DFT results

formula	space group	case	method	result	lab value
MnFe₃	P4/mmm	-	r2SCAN meta-GGA	mean atomic volume 12 Å³/atom	-
GdHS	P-6m2	-	r2SCAN meta-GGA	B0 94 GPa	-
RbBiTi₂O₆	R3m	compare: mixture	RPBE	V0 (RPBE) 14.28 Å³/atom; RPBE enthalpy of formation ΔHf at 0 K -2.178 eV per atom	-
Co₂RhO₆	P3̄1m	double counting: fixed, kelvin: 600	PBEsol+DMFT at 600 K with a fixed double counting, paramagnetic	DMFT bandgap Eg in the PM phase 0.0 eV; ratio of the DMFT effective mass to the band mass 1.5; coefficient of the T-linear electronic heat capacity per formula unit in DMFT 40.0 mJ/(mol K²); largest long-lived local moment of the paramagnet along a single axis from dynamical mean-field theory 0.5 μ_B; largest instantaneous local magnetic moment along one axis from DMFT 1.53 μ_B	-
Li₄Mn₂As₃	Imm2	-	r2SCAN meta-GGA	maximum on-site magnetic moment 4.13 μ_B; μ0M 0.64 T; magnitude of the spin polarization at the Fermi level 100 %; energy change from FM to the most stable non-FM ordering 30.4 meV per magnetic atom	-
Li2GeTeO6	R3	-	Slack's formula on r²SCAN+rVV10's elastic constants	lattice thermal conductivity estimated with the Slack equation at room temperature 3.0 W/mK	-
Li2WO4	Fddd	-	GGA-PBE	magnetic moment 0.0 μB per atom	-
AuAlS₂	I4̄2d	-	r2SCAN meta-GGA	calculated band gap Eg 1.3 eV	-
KCoF₄	P4/mbm	-	r²SCAN+U	ρ_calc 3.34 g/cm^3; energy above the convex hull of competing phases 32 meV atom⁻¹	-
Ca₃IrO₆	R3̄c	-	r2SCAN meta-GGA	formation energy -2.3 eV per atom	-
BaAcPaTiO₆	R3	-	r2SCAN meta-GGA	ρ_calc 8.09 g/cm^3; atomisation energy per atom 6.80 eV per atom	-
La₃AuSb₂Te₃	Pmmn	-	r2SCAN meta-GGA	calculated band gap Eg 0.0 eV	-
LaMnNi₄	P6̄m2	-	r2SCAN meta-GGA	maximum on-site magnetic moment 3.57 μ_B; μ0M 0.66 T; magnitude of the spin polarization at the Fermi level 56 %; energy change from FM to the most stable non-FM ordering 81 meV per magnetic atom	LaMnNi4 (alloy, P6/mmm): ordered moment = 3.25 μB (for Mn, 30 K, neutron powder diffraction)
NdFe₂SiC	Cmcm	-	GGA-PBE	ρ_calc 7.03 g/cm^3; energy above the convex hull of competing phases 0 meV atom⁻¹; density of states at the Fermi energy 0.72 per eV per atom	-
ThGaAl	P6̄m2	-	r2SCAN meta-GGA	B0 97 GPa	-
RbBeAs	C2/m	-	r²SCAN+rVV10	elastic shear modulus 15.3 GPa; modulus of elasticity 38.8 GPa	-
potassium hexabromoselenate (K₂SeBr₆)	P4/mnc	-	r²SCAN+rVV10	magnetic moment 0.0 μB per atom	-
Ba₃Ir(CN)₃	P6₃/m	-	HSE06 hybrid DFT	calculated band gap Eg 1.1 eV	-
Li₂AgAs	F4̄3m	-	HSE06 hybrid DFT	calculated band gap Eg 0.3 eV	-
potassium pyrocarbonate (K₂C₂O₅)	C2	-	HSE06 hybrid DFT	calculated band gap Eg 7.1 eV	-
RbVF₆	Fm3̄m	-	GGA-PBE	ρ_calc 2.06 g/cm^3; energy above the convex hull of competing phases -167 meV atom⁻¹; atomisation energy per atom 4.51 eV per atom	-
HgB2O3F	R-3	-	r²SCAN+rVV10	magnetic moment 0.0 μB per atom	-
TlAgF₆	R3̄	-	r2SCAN meta-GGA	magnetic moment 0.0 μB per atom	-
BeCN₂	P6₃/mmc	-	r²SCAN+rVV10	mean atomic volume 8 Å³/atom	-